DFT results

hybrid DFT (HSE06) run on SrTiSb in I4/mmm, on the lattice of SrScSb (remark: without LO-TO splitting) finished: highest zone-center phonon frequency = 180 cm-1
DFT-PBEsol run on In4AlP4Sb in No. 44, uniaxial strain ∥ [010]: +0.75% (remark: without LO-TO splitting) finished: highest zone-center phonon frequency = 382 cm-1
hybrid DFT (HSE06) run on ZnSiSb2 in I-42d, +1% biaxial strain in the (100) plane (remark: without LO-TO splitting) finished: highest zone-center phonon frequency = 346 cm-1
hybrid DFT (HSE06) run on Nb5Ru in No. 123, uniaxial strain ∥ [100]: +1.6% (remark: without LO-TO splitting) finished: highest zone-center phonon frequency = 254 cm-1
PET-OMat-S+D3(BJ) (machine-learned potential) run on V2O5 in No. 2, [100] axis strained by +2%, remaining dimensions unchanged (remark: without LO-TO splitting) finished: highest zone-center phonon frequency = 986 cm-1; vs measured: unstrained V2O5 (Pmmn): highest zone-centre phonon = 992 cm⁻¹ (Raman spectroscopy)
rVV10 run on InGa2TeSe2 in No. 156, (0001)-plane biaxial strain: +2.4% (remark: without LO-TO splitting) finished: highest zone-center phonon frequency = 259 cm-1
DFT-PBEsol run on Hf2NbRu2Cu in P4mm (remark: without LO-TO splitting) finished: highest zone-center phonon frequency = 233 cm-1
SevenNet-0 (machine-learned potential) run on Ta3Al5 in No. 65 (remark: without LO-TO splitting) finished: highest zone-center phonon frequency = 331 cm-1
BEEF-vdW run on TiAgNiAl in F-43m (remark: without LO-TO splitting) finished: highest zone-center phonon frequency = 260 cm-1
DFT-PBEsol run on Be2PbSiP4 in No. 82 (remark: without LO-TO splitting) finished: highest zone-center phonon frequency = 626 cm-1
DFT (r2SCAN) run on BaSrCa2Sb2O in No. 107, (001)-plane biaxial strain: -1.2% (remark: without LO-TO splitting) finished: highest zone-center phonon frequency = 305 cm-1
DFT (r2SCAN) run on diamond cubic Sn, (110)-plane biaxial strain: -0.5% (remark: without LO-TO splitting) finished: highest zone-center phonon frequency = 191 cm-1; vs measured: Sn (alpha-Sn, diamond structure, Fd-3m): highest zone-centre phonon = 197 cm⁻¹ (film, Raman spectroscopy)